Within WC, a (110)-oriented aluminium nitride surface (space group F-43m) (14.0 Å thick film) is found to have an IP of 5.68 eV. In the lab, AlN (P63mc) shows an ionisation energy of 9.5 eV (air-exposed epitaxial film, unchanged after sputter and anneal, synchrotron ARUPS).
Within PBE+D3, a (11-20) film of InGaAlAs3 (indium gallium aluminum arsenide) (around 8 Å in thickness, indices relative to the ordered structure's axes) is found to have an IP of 5.07 eV.
Within HSE06@PBE, the (100) surface of MgZn2S2Se (space group I-4m2) (4.0 Å film) is found to have an IP of 6.69 eV.
a (110)-oriented zinc-blende cadmium(II) sulfide surface (8.4 Å thick film) was studied in PBE+D3(BJ), where its IP equals 6.02 eV. Experiment gives CdS (phase not stated) an ionisation energy of 6.7 eV (single crystal, (110) face, 1x1 surface).
Within HSE06@PBE, a (11-20)-oriented ordered Hg0.25Zn0.75S surface (space group P3m1) (7.7 Å thick film) is found to have an IP of 6.66 eV.
Within DFT-PBE, a (010)-oriented digallium tritelluride surface (space group Cc) (6.4 Å thick film) is found to have an IP of 4.97 eV.
Within HSEsol, a (010)-oriented BaSrZn2O2S2 surface (space group Amm2) (7.7 Å thick film) is found to have an IP of 5.33 eV.
a (001)-oriented rock-salt tin monotelluride surface (9.4 Å thick film) was studied in DFT-r2SCAN, where its IP equals 4.28 eV.
a (11-20)-oriented CuInPI surface (space group R3m) (18.6 Å thick film) was studied in DFT-PBE, where its IP equals 4.86 eV.
Within optB88-vdW, a (001)-oriented B1 potassium hydride surface (22.4 Å thick film) is found to have an IP of 3.81 eV.
A sheet of HfSSe (space group P3m1) (N = 2 layers) was studied in HSE06@PBE, where its IP equals 6.17 eV.
The (010) surface plane of PtPdSe4 (platinum palladium selenide) (space group P21/c) (11.8 Å thick film) was studied in DFT-PBEsol, where its IP equals 4.57 eV.
Within DFT-r2SCAN, the (11-20) surface of Mg2CdZnO4 (space group P3m1) (5.0 Å film) is found to have an IP of 5.77 eV.
Within HSE06@PBE, a sheet of ordered InSe0.5S0.5 (space group R3m) (N = 4 layers) (remark: doubtful) is found to have an IP of 6.30 eV.
a (100)-oriented GaAl4P3As2 surface (space group Imm2) (5.9 Å thick film) was studied in PBE0@PBE, where its IP equals 6.29 eV.
A sheet of gallium monosulfide (space group R-3m) (N = 2 layers) was studied in PBEsol+D3, where its IP equals 5.80 eV. In experiments on GaS (P63/mmc), the ionisation energy is 6.5 eV (ultraviolet photoemission in ultrahigh vacuum).
A sheet of ordered GaSe0.5Te0.5 was studied in DFT-PBEsol (remark: doubtful), where its IP equals 5.43 eV.
a (010)-oriented ordered Sn0.25Ge0.75Te surface (space group Cm) (10.6 Å thick film) was studied in DFT-PBEsol, where its IP equals 4.62 eV.
Within DFT-PBE, a (100)-oriented ordered Hf0.5Zr0.5O2 surface (space group Pmmn) (7.1 Å thick film) is found to have an IP of 5.78 eV.
The (110) surface of rutile SnO2 (space group P42/mnm) (10.2 Å film) was studied in HSE06@PBE, where its IP equals 8.63 eV. Experiment gives SnO2 (P42/mnm) an ionisation energy of 7.9 eV (valence band maximum relative to vacuum).
Within PBE+D3(BJ), a sheet of Au2WS4 (gold tungsten sulfide) (space group P-42m) (1-layer slab) is found to have an IP of 5.05 eV.
A sheet of ZrNBr (space group R-3m) (2 layers) was studied in PBE+D3(BJ), where its IP equals 6.17 eV.
Within HSE06@PBE, a (001)-oriented monoclinic zirconium oxide surface (space group P21/c) (7.8 Å thick film) is found to have an IP of 8.37 eV.
a (001)-oriented TiGe2O6 surface (space group C2) (5.9 Å thick film) was studied in DFT-PBE, where its IP equals 7.78 eV.
a (11-20)-oriented ordered Mg0.5Zn0.5O surface (space group P3m1) (4.9 Å thick film) was studied in DFT-PBE, where its IP equals 5.69 eV.
The (11-20) surface of KCaCO3F (space group P-6m2) (5.2 Å film) was studied in WC, where its IP equals 5.33 eV.
Within PBE0@PBE, a neutral Zr-on-Hf antisite (next to 2 S and 4 Se) in a sheet of Hf2ZrS3Se3 (calculated in a cell of 27 atoms) is found to have an IP of 6.65 eV.
Within WC, the (100) surface of Al2PAs (space group Pmn21) (3.9 Å film) is found to have an IP of 5.83 eV.
a (100)-oriented alpha-LiSiNO surface (5.2 Å thick film) was studied in HSE06@PBE, where its IP equals 6.78 eV.
Within rev-vdW-DF2, a sheet of hexagonal molybdenum(IV) telluride (N = 2 layers) is found to have an IP of 5.09 eV. Experiment gives MoTe2 (P63/mmc) an ionisation energy of 4.9 eV ((0001) face, photoemission).
The (11-20) surface plane of PbSnTe2 (lead tin telluride) (space group R-3m) (8.9 Å thick film) was studied in DFT-PBE, where its IP equals 4.46 eV.
Within rev-vdW-DF2, a sheet of VMo2ReS8 (vanadium molybdenum rhenium sulfide) is found to have an IP of 5.94 eV.